Computed values

rhombohedral Al$_2$B$_3$N$_5$ (R3m, rhombohedral), (0001) plane strained biaxially by -2.25%
functional: DFT (r2SCAN)
remark: doubtful
lattice thermal conductivity along the c axis at 300 K: 56.67 W/(m K)

3R-WS$_2$, (0001) plane strained biaxially by +4.5%
functional: r²SCAN+D3(BJ)
remark: doubtful: two programs disagree under rev-vdW-DF2
lattice thermal conductivity along the c axis at 300 K: 3.932 W/(m K)
observed: unstrained WS2 (P63/mmc): thermal conductivity 2.9 W/(m K) (along c, 295 K, frequency-domain thermoreflectance)

SbSeI (P3m1)
functional: r²SCAN+D3(BJ)
remark: doubtful
lattice thermal conductivity along the c axis at 300 K: 0.716 W/(m K)

tetragonal Ga$_2$S$_2$Te (I4$_1$md, tetragonal)
functional: DFT (r2SCAN)
remark: doubtful
lattice thermal conductivity along the c axis at 300 K: 4.625 W/(m K)

MgCd4O5 (I-4)
functional: DFT (r2SCAN)
remark: doubtful
lattice thermal conductivity along the c axis at 300 K: 7.080 W/(m K)

trigonal InAl$_5$N$_6$ (P3m1, trigonal)
functional: DFT (PBEsol)
remark: doubtful
lattice thermal conductivity along the c axis at 300 K: 29.71 W/(m K)

tetragonal Mg$_3$BN$_3$ (P4/mmm, tetragonal), (001) plane strained biaxially by -3%
functional: DFT (r2SCAN)
remark: doubtful: two programs disagree under PBEsol
lattice thermal conductivity along the c axis at 300 K: 19.58 W/(m K)

trigonal Mg$_2$HgZn$_3$Se$_6$ (P3m1, trigonal)
functional: DFT (r2SCAN)
remark: doubtful
lattice thermal conductivity along the c axis at 300 K: 0.809 W/(m K)